Calculated properties

* NaNiInF$_6$ (P$\bar{3}$1c): r²SCAN+U mean atomic volume 13 Å^3/atom
* AuO(IO$_3$) (P2$_1$/m), no spin: DFT (PBE) mean atomic volume 17 Å^3/atom
* BaAl$_2$Se$_2$S$_2$ (Cccm): hybrid DFT (HSE06) mean atomic volume 28 Å^3/atom
* NiNbTe2 (Pmna): DFT (r2SCAN) mean atomic volume 24 Å^3/atom
* NiV$_2$S$_4$ (C2/m): DFT (PBE) mean atomic volume 15 Å^3/atom
* Gd$_2$ZnSeS$_3$ (Pc): DFT (PBE) mean atomic volume 23 Å^3/atom
* elpasolite Cs$_2$LiLaI$_6$: DFT (PBE) mean atomic volume 47 Å^3/atom
* Li$_2$ZrN$_2$ (P$\bar{3}$m1): rev-vdW-DF2 mean atomic volume 10 Å^3/atom
* NiSc$_7$I$_{12}$ (R$\bar{3}$): r²SCAN+rVV10 mean atomic volume 32 Å^3/atom
* TaReTe$_4$ (Pc): r²SCAN+rVV10 mean atomic volume 26 Å^3/atom
* LiLaAsH (P-6m2): DFT (PBE) mean atomic volume 17 Å^3/atom
* kanoite (MgMnSi$_2$O$_6$): r²SCAN+U mean atomic volume 11 Å^3/atom
* ThMnCo$_4$ (P6$_3$/mmc): DFT (r2SCAN) mean atomic volume 15 Å^3/atom
* Na$_2$Si$_5$B$_{50}$O$_{18}$ (P1): r²SCAN+rVV10 mean atomic volume 9 Å^3/atom
* BaCoO$_2$ (C2/c): DFT (r2SCAN) mean atomic volume 17 Å^3/atom; vs observed: BaCoO2 (P3121): volume = 16.62 Å³/atom (diffraction)
* PdCuSn (Pnma): DFT (r2SCAN) mean atomic volume 16 Å^3/atom
* Li$_5$Cr$_2$H$_{13}$ (C2/m): DFT (r2SCAN) mean atomic volume 8 Å^3/atom
* MnF$_3$ (Immm): r²SCAN+U mean atomic volume 12 Å^3/atom; vs observed: MnF3 (C2/c): volume = 12.55 Å³/atom (diffraction)
* LiAlPoTe (I2$_1$2$_1$2$_1$): HSEsol mean atomic volume 31 Å^3/atom
* CsKNaSb (F$\bar{4}$3m): DFT (r2SCAN) mean atomic volume 36 Å^3/atom
* Cs$_2$NiP$_2$ (Cmcm): r²SCAN+rVV10 mean atomic volume 29 Å^3/atom
* TlMgAlF$_6$ (Imma): DFT (PBE) mean atomic volume 14 Å^3/atom
* CaBe6 (Pm-3m): DFT (PBE) mean atomic volume 17 Å^3/atom
* Co$_2$O(AsO$_4$) (C2/c): r²SCAN+U mean atomic volume 11 Å^3/atom